Compound  Symmetry  Case  experiment  Functional  Volume per atom [Å³/atom]
Nb-Cr compound Nb₅Cr  Cmmm  at 10 GPa  -  PET-OMat-S (machine-learned potential)  16.4
Mn-Cu-In compound MnCu₄In  F4̄3m  +3% uniaxial strain along [110]  -  PBEsol  13.6
BaSiF6  R-3  -  BaSiF6 (R-3m): volume 13.08 Å³/atom (diffraction)  r2SCAN+D3(BJ)-ATM  13.3
dipotassium carbonate  P6₃/mcm  -  K2CO3 (P21/c): volume 15.71 Å³/atom (diffraction)  HSE06  15.3
LuBiO₃ (lutetium bismuth oxide)  R3̄  at 6 GPa  -  r2SCAN  14.0
SrClBr  R-3m  +0.5% biaxial strain in the (11-20) plane  -  LDA  28.9
Ti-In compound TiIn₃  I4/mmm  -  -  MACE-MPA-0 (machine-learned potential)  21.3
Ta₂CrRuN₂ (tantalum chromium ruthenium nitride)  P4mm  -  -  mBEEF  11.3
MgAgInSe₃ (magnesium silver indium selenide)  Cm  -  -  r2SCAN  27.5
La-Ag-Al compound La₃Ag₂Al  P3̄m1  -  -  r2SCAN  27.9
ZrNi₂P₂ (zirconium nickel phosphide)  I4/mmm  -  -  MS-B86bl  12.9
MgHgZnSe₃ (magnesium mercury zinc selenide)  P3m1  -  -  HSE06  26.3
cassiterite (stannic oxide)  -  +3% biaxial strain in the (100) plane  unstrained SnO2 (P42/mnm): volume 11.97 Å³/atom (diffraction)  PET-OMAD-S+D3(BJ) (machine-learned potential)  12.2
La₃As₂P  P3̄m1  -  -  HSEsol  28.2
Co2AlSi  Fm-3m  +0.8% biaxial strain in the (110) plane  -  r2SCAN  10.9
Li₂CaSiSTe₃  Cm  -  -  HSE06  26.7
Ag-In-Sn compound Ag₄InSn  Amm2  -  -  HSE06  19.6
Cu2InBTeSe3  P1  -  -  HSE06  22.1
SnSe2  I-42d  -  SnSe2 (P-3m1): volume 25.64 Å³/atom (diffraction)  r2SCAN  32.5
Mg₃MoP₄ (magnesium molybdenum phosphide)  Pmn2₁  +1% uniaxial strain along [100]  -  PET-OMAD-S (machine-learned potential)  23.5
LuSH  P-6m2  -  -  TM  13.8
SnSTe  I212121  -3% uniaxial strain along [100]  -  HSE06  35.3
Ge2Si3  R3m  -  -  LDA  20.4
Ag₂BaSeTe  P3m1  -  -  PET-OMAD-S (machine-learned potential)  27.7